DFT results

Compound & Space group & System & Method & Remark & Result & lab value \\
\hline
NiO & R-3m, #166 & - & revTPSS & - & largest spin moment on one atom 1.417 μB & ordered moment = 2 μB (rhombohedral, for Ni, neutron diffraction) \\
BiFeO3 & R3m & - & PBE+U & - & largest spin moment on one atom 4.252 μB & BiFeO3 (R3c): ordered moment = 3.9 μB (for Fe, give or take 0.2, including the spin that spreads onto neighbouring oxygen, at 5 K, by inelastic neutron scattering, on a single crystal) \\
RbLiVO3 & Cmcm, #63 & - & PBE+U & - & largest spin moment on one atom 1.050 μB & - \\
NaCrP2S7 & C2, #5 & +2.4% biaxial strain in the (001) plane & PBE & - & largest spin moment on one atom 2.824 μB; energy relative to the unstrained cell 5.064 meV/atom; mean in-plane stress, positive in tension 1.403 GPa & - \\
SnVGe2 & P-4m2 & - & HSE06 & - & largest spin moment on one atom 1.500 μB & - \\
SrTi2ZrO6 & P4/mmm & at 4 GPa & r²SCAN & doubtful & largest spin moment on one atom 0.000 μB & - \\
Mn2GeMoO7 & Cm, #8 & - & PBEsol & - & largest spin moment on one atom 3.850 μB & - \\
Ba2CoP3 & P2_1/c, #14 & - & PBE & - & largest spin moment on one atom 0.000 μB & - \\